cassiterite (SnO2), biaxial ε∥ = -0.75%, (100) plane
functional: GLLB-SC
electron band mass: 0.26 m0
experimental value: unstrained SnO2 (P42/mnm): electron mass = 0.3 m_e (density-of-states)

tetragonal Sr2Pd3CdBi4 in P-4m2, #115
functional: HISS
theoretical VBM–CBM gap: 0.0 eV

SrSi2-type BaSi2
functional: hybrid DFT (HSE06)
theoretical VBM–CBM gap: 0.4 eV
experimental value: BaSi2 (Pnma): band gap = 1.24 eV (diffuse reflectance)

monoclinic In2CdTe2 in P2_1/m, #11
functional: hybrid DFT (HSE06)
remark: doubtful: it includes the strain energy of another functional's geometry
formation energy from the elements: -0.2 eV/atom

V2CrRh5 in Imm2
functional: r2SCAN+rVV10
remark: doubtful
mean density of states in a window of roughly ±0.4 eV centred on EF: 0.841 states/eV per atom
spin polarisation near the Fermi level: 9.19 %
largest on-site spin moment: 2.644 Bohr magnetons
relative energy vs. the Amm2 ordering with 100% heteroatomic pairs: 34.10 meV/atom

Ni2FeCo in I-4m2
functional: SOGGA
total magnetic moment per atom: 1.4 μ_B/atom

rhombohedral Hg3MgTe4 in R3m, #160
functional: DFT (LDA)
volume: 33 A^3/atom

body-centered cubic Sn, 1.5 GPa
functional: DFT (r2SCAN)
unit cell dimension a: 3.739 angstrom
D_calc: 7.544 g/cm³
average nearest-neighbor distance ⟨dNN⟩: 3.238 angstrom
min. Sn–1NN distance: 3.238 angstrom
largest Sn–ligand distance in the first coordination shell: 3.238 angstrom
volume change: -2.750 %
experimental value: Sn (β (white), I41/amd) at ambient pressure: density = 7.31 g/cm³ (293 K)

cubic NpSe in Fm-3m, #225
functional: TASK
mean density of states in a window of roughly ±0.2 eV centred on EF: 1.898 states/eV per atom
mean Fermi velocity ⟨vF⟩: 1.291 10⁵ m/s
spin polarisation near the Fermi level: 87.63 %
largest on-site spin moment: 4.321 Bohr magnetons
experimental value: ordered moment = 1.3 μB (for Np)

MnFe8Pt3Pd4 in P4mm
functional: optB88-vdW
total magnetic moment per atom: 1.7 μ_B/atom

Gd3Pt2AuIn3 in P-62m
functional: hybrid DFT (HSE06)
volume: 23 A^3/atom

Co4PdCu in P-6, +1.6% uniaxial strain along [11-20], other dimensions held
functional: DFT (PBEsol)
total magnetic moment per atom: 1.2 μ_B/atom